Calculations on wurtzite AlN, 180° domain wall, (11-20) wall plane (armchair inversion domain boundary, +1% biaxial strain perpendicular to the c axis) with HSE06 on r²SCAN+rVV10 geometries (remark: not checked against measurements; small changes of the gap are unreliable) yield a computed band gap (of a single domain, on the supercell's k-mesh) of 5.41 eV, a computed band gap (with the walls, on the supercell's k-mesh) of 5.29 eV, a valence-band offset relative to a single domain of 0.10 eV and a CBM relative to the single-domain CBM of -0.03 eV. With rev-vdW-DF2, we obtain for CH3C(CH)OH on CsCl-type RuSi(110) terminated by both Ru and Si a minimum adsorbate–surface C–Si distance of 1.86 Å, a minimum adsorbate–surface C–Ru distance of 2.24 Å, a minimum adsorbate–surface H–Ru distance of 1.90 Å, a maximum C-H bond length within the adsorbate of 1.17 Å, a d_max(C-C) within the adsorbate of 1.50 Å and an intra-adsorbate C–O bond length of 1.35 Å. With r²SCAN+rVV10//rev-vdW-DF2, we obtain for scission of surface-bound Al(C2H5)2Cl into surface-bound Al(C2H5)Cl and C2H5 on the Al/Sc termination of Al3Sc(111) (remark: the same calculation in rev-vdW-DF2 missed its lab check) a forward activation barrier from the adsorbed reactant of 0.47 eV and a TS energy vs. gas-phase reactant of -1.27 eV. With PBE0-D3(BJ)/SMD//B3LYP-D4, we obtain for the aqueous cleavage of the Nb-O bond of NbO(OH)2-ONbO(OH)2 (a cluster model of Nb2O5) by H3PO4 (3 further explicit waters, etchant at 1 mol/L, a path on which the metal first binds the new group) (remark: this method missed its lab check; rough, as its top isn't a saddle; the metal has fewer neighbors than in many solids, so may react far more easily than its film; the metal may hold too few waters; ωB97M-V's barriers on metals are below measured ones; forms with a further bridge, which can be much lower, were left out) a Gibbs energy of activation at 25 °C taken as the largest increase from the reactants or any preceding minimum of 38.9 kJ mol⁻¹ and a log₁₀(k_TST/s⁻¹) per bond (25 °C, [etchant] = 1 M) of 6.0. With HSE, we obtain for a Ga vacancy near the interface of Al2O3 on GaN(0001) (GaN side of interface 1, the Ga-face (0001) of GaN facing Al2O3, 6.1 Å in, 4 N neighbours) (remark: one site in one model; a broken-symmetry spin state; this method missed its lab check) an effective correlation energy U (negative for negative-U behavior), charge state 0 of 0.68 eV. With r²SCAN on r²SCAN+rVV10 geometries, we obtain for the reaction Si-N + H2O → Si-OH + H-N of one molecule with one Si-N bond in silicon-rich a-SiN:H ([H] = 13 at.%, cell composition Si52N56H16) (at one 1.73 Å bond picked as typical, with the attacked Si bonded to 1 H, 2 N and 1 Si, and the leaving N to 3 Si at angles of 108° and 127° to the bond) (remark: barely checked against measurements; the glass is a bond-switching model; other bonds change too; probably about 0.2 eV too low, to judge by coupled cluster on molecules; includes the molecule's move from another atom, where it may react more easily; the attacked bond doesn't fully break) an E_act with respect to the molecule's most favorable state next to the bond of 1.93 eV. With r²SCAN on HSE06 geometries, we obtain for phosphorus at the aluminum position (P_Al) in corundum (Al2O3) (charge +1, spin 1/2, about C3 symmetry, nucleus: Al with 6 O at 1.82 to 2.11 Å, 3.42 Å from the atom with the most spin, mean of 3 alike) (remark: this charge is never the stable one; the isotropic part lacks core polarization) an a_iso(²⁷Al) of 5.84 MHz and a ²⁷Al dipolar hyperfine coupling b (A∥ = a_iso + 2b) of 0.77 MHz. With PBEsol ΔSCF on r²SCAN+rVV10 geometries, we obtain for a C atom (bonded to 3 H and N) of intact adsorbed MeNH2 on bare RuAl(110) surface (adsorbed at a surface density of 1.00 × 10¹⁴ per cm²) (remark: its lab check passed, but had no case like this) a C 1s core-electron binding energy (CEBE) from EF on a scale anchored to one measured line of 285.91 eV. With r²SCAN+rVV10, we obtain for an isolated copper atom adsorbed on pristine monoclinic ZrO2(-111) (non-reacted adsorption configuration) (remark: this method missed its lab check) an E_bind vs. free atom (> 0 if bound) of 1.63 eV. Calculations on a Ga atom (neighbours O at 1.81, 1.82, 1.87 and 1.87 Å; nearest metal In at 3.00 Å) in amorphous In-Ga-Zn oxide (In:Ga:Zn = 3:1:1) (defect-free, quenched sample 3) with LAK ΔSCF on r²SCAN geometries (remark: not checked against measurements; a learned potential made the glass) yield a Ga 2p core-level binding energy shift relative to the Ga average in the defect-free film of -0.09 eV. With r²SCAN+SOC + Boltzmann transport with a constant mean free path, we obtain for IrCuB in #43 (structure optimized with r2SCAN, axes chosen so that b > a > c) (remark: the same calculation in r2SCAN missed its lab check) an ordinary Hall coefficient for B ∥ a and ωcτ ≪ 1 at 295 K (RH < 0 for electrons) of 0.926 ×10⁻¹⁰ m³/C, a low-field ordinary Hall constant at 295 K for a field applied along the b direction (positive if hole-like) of -2.53 ×10⁻¹⁰ m³/C, a low-field ordinary Hall coefficient RH at 295 K for B ∥ c of 6.84 ×10⁻¹⁰ m³/C and a low-field ordinary Hall constant at 295 K, averaged over field directions (positive if hole-like) of 1.75 ×10⁻¹⁰ m³/C. Calculations on Hf(OiPr)4 adsorbed on amorphous HfO2 with 6.7 OH per nm² (coverage 0.42 per nm², intact) with r²SCAN+rVV10 (remark: one small patch, and a learned potential made the glass) yield a Q_Bader(adsorbate), net of 0.04 e and a ΔE_vac on adsorption of -0.24 eV. With LAK, we obtain for TaNi3 in Pmmn (r2SCAN structure, axes a < c < b) a ρ₀λ product along a (constant mean free path approximation) of 12.3 ×10⁻¹⁶ Ω m², a resistivity–mean free path product for transport along b, constant-λ approximation of 10.3 ×10⁻¹⁶ Ω m², a resistivity–mean free path product for transport along c, constant-λ approximation of 25.9 ×10⁻¹⁶ Ω m² and a resistivity × mean free path (constant MFP, based on direction-averaged conductivity) of 13.8 ×10⁻¹⁶ Ω m². With scalar-relativistic r²SCAN, we obtain for an isolated pair of neutral Ar and K atoms (lowest electronic state found, spin-unrestricted) a ⟨S²⟩ value at R = 0.45 Å of 0.75, a ⟨S²⟩ value at R = 0.5 Å of 0.93, a ⟨S²⟩ value at R = 0.6 Å of 3.76, a ⟨S²⟩ value at R = 0.7 Å of 1.75, a ⟨S²⟩ value at R = 0.8 Å of 3.75 and a ⟨S²⟩ value at R = 0.9 Å of 3.75. Calculations on W_4 cluster supported on a WSe2 monolayer (most stable cluster geometry obtained, surface reaction not included) with GGA-PBEsol (remark: the same calculation in r2SCAN+rVV10 missed its lab check) yield an E_form per atom (vs. bulk metal) of 3.98 eV and an average binding energy per atom of the supported cluster, free-atom reference (positive = bound) of 5.16 eV. Calculations on an In atom (bonded to 5 O; 3.43 Å from the defect) at interstitial H (charge +1; as a hydroxyl; nearest metals In at 2.5 Å, In at 2.6 Å, In at 2.7 Å, In at 2.9 Å and In at 3.1 Å) in amorphous In-Ga-Zn oxide (In:Ga:Zn = 10:1:1) with r²SCAN (remark: such values missed their lab check, which had only other elements; a learned potential made the glass; includes a lasting rearrangement of the glass; the sign means little, as η is near 1) yield a C_Q (e²qQ/h) of ¹¹⁵In of 357 MHz and an asymmetry parameter η of the electric field gradient tensor of 0.93. With r²SCAN ΔSCF, we obtain for interstitial Ge in diamond-cubic Ge in Fd-3m (at the measured lattice, charge 0, atom: Ge with 7 Ge at 2.43 to 3.02 Å, part of the defect) (remark: such values missed their lab check; one k-point can split like atoms by about 0.3 eV) a ΔEB(Ge 2p) relative to the perfect crystal of -0.29 eV, an initial-state Ge 2p binding-energy shift with respect to the pristine crystal of -0.19 eV and a core-hole screening component of the germanium 2p XPS chemical shift vs. the defect-free crystal of -0.10 eV. With RPBE//rev-vdW-DF2, we obtain for C2H5 on the silicon-terminated PtSi(011) surface, Miller index referred to axes b < a < c (remark: the same calculation in rev-vdW-DF2 missed its lab check) a formation energy relative to CH4(g) and H2(g) of 0.64 eV. With rev-vdW-DF2, we obtain for WF6 in Pnma (remark: has imaginary modes) a cell volume per atom of 15.2 Å³/atom. Experiment gives it a volume of 14.36 Å³/atom (diffraction). Calculations on w-GaN:Sc with Sc at 8.33% of cation sites ((0001) film with εxx = εyy = +1% in the film plane, one Ga44Sc4N48 SQS supercell, all dipoles reversed together via the layered hexagonal structure) with HSE06 on r²SCAN+rVV10 geometries yield a computed band gap (at the transition state) of 3.10 eV. Calculations on a Zn atom (neighbours O at 1.95, 1.97 and 2.00 Å; H at 1.63 Å; nearest metal Ga at 2.83 Å; 1.63 Å from the defect) at an O vacancy holding two H (charge 0; as two H on metals; the missing O was bonded to 1 In, 1 Ga and 1 Zn; nearest metals Ga at 1.8 Å, Zn at 2.2 Å, In at 2.3 Å, Zn at 2.8 Å and Ga at 3.6 Å) in amorphous InGaZnO4 with LAK on r²SCAN geometries (remark: such values missed their lab check; a learned potential made the glass; includes a lasting rearrangement of the glass) yield a nuclear quadrupole coupling constant C_Q of ⁶⁷Zn of 17.7 MHz and an asymmetry parameter η of the electric field gradient tensor of 0.46. With rev-vdW-DF2//r²SCAN+rVV10, we obtain for the etch reaction HfF4(s) + CF3COOH(g) → HfF3(CF3COO)(g) + HF(g) of bulk HfF4 in C2/c (remark: only r2SCAN+rVV10 has a lab check's verdict) an overall reaction energy per atom removed of 2.29 eV. Calculations on an O atom (bonded to 2 Ga and 1 Zn; 2.93 Å from the defect) at an O vacancy (charge 0; the missing O was bonded to 2 Ga and 1 Zn; nearest metals Ga at 1.6 Å, Ga at 1.6 Å, Zn at 2.4 Å, Zn at 3.2 Å and Zn at 3.6 Å) in amorphous In-Ga-Zn oxide (In:Ga:Zn = 1:1:2) with r²SCAN (remark: not checked against measurements; a learned potential made the glass; with the core hole its sign may differ) yield an initial-state O 1s core-level binding energy shift relative to the O average in the defect-free film of -0.06 eV and an O 1s binding energy shift in the initial-state approximation, relative to the same atom without the defect of -0.09 eV. With ωB97M-V//ωB97X-D3(BJ), we obtain for the gas-phase dissociation GaH2(OH)⁺ → GaH(OH) + H⁺ (remark: not checked against measurements) a ΔE of dissociation at 0 K of 6.35 eV.